Simulation summary

Within r2SCAN, Bi$_{5}$Cu$_{4}$S$_{10}$ (C2/m) is found to have a volume of 22.0 Å³ per atom. In the lab, it shows a volume of 22.17 Å³/atom (diffraction).
Within r2SCAN+rVV10, LuAsOBr (P$\bar{3}$m1) is found to have a volume of 21.5 Å³ per atom.
Li$_{4}$GeO$_{4}$ (Cmcm) was studied in PBE, where its volume equals 9.9 Å³ per atom. In experiments on it, the volume is 9.60 Å³/atom (diffraction).
Li$_{2}$AlMoO$_{4}$ (P2/c) was studied in r2SCAN+U, where its volume equals 9.1 Å³ per atom.
ZrSnS$_{3}$ (Pnma) was studied in r2SCAN+rVV10, where its volume equals 24.0 Å³ per atom. Experimentally, it has a volume of 23.63 Å³/atom (295 K, diffraction).
Within r2SCAN, TiRhBe$_{4}$ (Cmmm) is found to have a volume of 10.6 Å³ per atom.
Within r2SCAN, La$_{7}$Ni$_{2}$B$_{4}$C$_{7}$ (I4/mmm) is found to have a volume of 16.4 Å³ per atom.
Hg$_{4}$AsSeBr (R3m) was studied in r2SCAN+rVV10, where its volume equals 30.6 Å³ per atom.
Pr$_{2}$O$_{2}$(CO$_{3}$) (Ama2) was studied in PBE, where its volume equals 14.3 Å³ per atom.
Within r2SCAN, Ba2Ca3AuSb3 (P63/mcm) (no spin) is found to have a volume of 33.7 Å³ per atom.
LaGdAu$_{2}$ (Fm$\bar{3}$m) was studied in r2SCAN, where its volume equals 25.3 Å³ per atom.
LiInO$_{2}$ (I4$_{1}$/amd) was studied in PBE, where its volume equals 11.4 Å³ per atom.